DFT results

PET-MAD-S 1.6+D3(BJ) (machine-learned potential) run on Rb2ZrCl4Br2 [I4/mmm] finished: ΔHf = -2.26 eV atom⁻¹
TM run on tetragonal RhCoPd2As2 [P-4m2, #115] (remark: doubtful: it includes the strain energy of another functional's geometry) finished: ΔHf = -0.42 eV atom⁻¹
DFT (r2SCAN) run on monoclinic Cd4Zn2Se3STe2 [C2, #5] finished: average electron effective mass = 0.11 mₑ
BEEF-vdW run on 1T-ZrTe2 [P-3m1], +2% uniaxial strain along [11-20] finished: N(E) within ~0.2 eV of EF = 0.283 states/eV per atom, mean Fermi velocity ⟨vF⟩ = 3.931 10⁵ m/s, total energy per atom referenced to zero strain = 2.069 meV per atom, uniaxial stress (+ tensile, − compressive) = 1.114 GPa
PET-OMat-S (machine-learned potential) run on NiPdCu8In2 [Immm] (remark: doubtful: the cell and its end members may not have kept one structure) finished: mixing energy relative to PdCu4In and NiCu4In in the P6/mmm structure = 1.057 meV per atom
hybrid DFT (HSE06) run on Ru5Cu [P-62m] finished: lowest zone-centre optic mode frequency (negative when imaginary) = 151.5 cm-1
rVV10 run on MgPt3Se8 [R-3m] (remark: without LO-TO splitting) finished: highest optical phonon frequency at Γ = 246 cm-1
rev-vdW-DF2 run on orthorhombic La2PdCu [Amm2, #38] finished: N(E) within ~0.2 eV of EF = 0.981 states/eV per atom, mean Fermi velocity ⟨vF⟩ = 3.136 10⁵ m/s
TASK run on tetragonal KAcPb2Se4 [I4/mmm, #139] finished: computed bandgap = 2.06 eV
DFT (PBEsol) run on cubic LuSc3N4 [P-43m, #215] finished: bulk modulus B0 = 144 GPa
hybrid DFT (HSE06) run on orthorhombic PbHg4Se5 [Imm2, #44], in the PbHg4S5 lattice finished: mean NN distance = 2.583 angstrom, mean distance d_avg of the 4 nearest atoms from the Se site = 2.660 angstrom
DFT (PBEsol) run on hexagonal RuAl5 [P-62m, #189] finished: ab-plane ρ × λ = 18.12 10⁻¹⁶ Ω m², ρ0 × λ (∥ c) = 14.62 10⁻¹⁶ Ω m², VRH Poisson's ratio = 0.281, longitudinal wave speed cL in a polycrystal = 6.990 km s⁻¹, speed of sound (shear waves, polycrystal) = 3.860 km s⁻¹, ΘD (elastic) = 523.2 K
r2SCAN+D4 run on monoclinic Ga3Al2Bi3Sb2 [C2, #5] finished: ΔHf = -0.07 eV atom⁻¹
HSE06+D3(BJ) run on trigonal Ga4Te3Se [P3m1, #156], P = 4.5 GPa finished: computed smallest valence-to-conduction band gap at the same k-point = 1.095 eV
PET-OMat-S (machine-learned potential) run on LaCu5 [F-43m] (remark: without LO-TO splitting) finished: highest optical phonon frequency at Γ = 261 cm-1
WC run on L10 NiFe [P4/mmm], -3% uniaxial strain along [100] finished: net magnetization = 1.59 μB/atom; vs expt.: unstrained NiFe (alloy, Fm-3m): saturation moment per atom = 1.64 μB (magnetic induction)
hybrid DFT (HSE06) run on monoclinic CsRbAu2I2F4 [Cm, #8] finished: computed smallest valence-to-conduction band gap at the same k-point = 1.762 eV
DFT (PBEsol) run on half-Heusler TiCoAs, P = 8 GPa (remark: without LO-TO splitting) finished: highest optical phonon frequency at Γ = 315 cm-1
DFT-LDA run on trigonal CaMg2PAs [P3m1, #156] finished: lowest zone-centre optic mode frequency (negative when imaginary) = 137.5 cm-1, one-third of the trace of the high-frequency dielectric tensor = 8.776, polarization-averaged long-wavelength refractive index = 2.962
DFT (r2SCAN) run on triclinic Mg3ZnSi4As8 [P1, #1] finished: hole eff. mass (directional harmonic avg.) = 0.300 mₑ, highest zone-center phonon frequency of the computed cell = 409.2 cm-1, mixing energy relative to MgSiAs2 and ZnSiAs2 in the Pna21 structure = 7.036 meV per atom
PET-OMat-S (machine-learned potential) run on Ti3Ta2NbMn3Ru3 [Cmm2] (remark: without LO-TO splitting) finished: highest optical phonon frequency at Γ = 323 cm-1
B3LYP run on rhombohedral Be2Zn5S4Se3 [R3m, #160] finished: computed smallest valence-to-conduction band gap at the same k-point = 3.163 eV
DFT (PBEsol) run on rhombohedral Na2Li2BaP2 [R-3m, #166] (remark: doubtful) finished: hole eff. mass (directional harmonic avg.) = 0.457 mₑ
DFT (r2SCAN) run on tetragonal Mg2SiGeSb4 [I-4, #82] finished: atomic volume = 30.8 Å³ per atom
HISS run on orthorhombic TlInZnSiTe4 [I222, #23], uniaxially strained by +1% along [100] finished: computed smallest valence-to-conduction band gap at the same k-point = 0.707 eV, total energy per atom referenced to zero strain = 0.567 meV per atom, uniaxial stress (+ tensile, − compressive) = 0.587 GPa
TM run on trigonal VAlC2 [P3m1, #156] finished: ΔHf = 0.08 eV atom⁻¹
MACE-MPA-0 (machine-learned potential) run on orthorhombic Si2CGe [Fmm2, #42], uniaxially strained by -0.8% along [001] finished: lowest zone-centre optic mode frequency (negative when imaginary) = 139.3 cm-1
rVV10 run on Ba3Bi2Se6 [R-3m], on the lattice of Sr3Bi2Se6 finished: computed smallest valence-to-conduction band gap at the same k-point = 0.597 eV
HSEsol run on tetragonal SrCuBr4 [I4/mcm, #140] finished: maximum local spin moment = 0.541 Bohr magnetons
DFT (PBEsol) run on tetragonal SrAl2PtPb [I4mm, #107] finished: N(E) within ~0.2 eV of EF = 0.336 states/eV per atom, modulus of rigidity (Hill average) = 30.90 GPa, aggregate Young's modulus Y (VRH) = 81.09 GPa, C11 = 119.6 GPa, C12 = 28.73 GPa, C13 = 61.43 GPa
SevenNet-0 (machine-learned potential) run on rhombohedral Ba2Rh2Si [R-3m, #166] finished: ΔHf = -0.66 eV atom⁻¹
LAK run on GeO2 [Fm-3m] finished: atomic volume = 9.1 Å³ per atom; vs expt.: GeO2 (P42/mnm): volume = 9.20 Å³/atom (diffraction)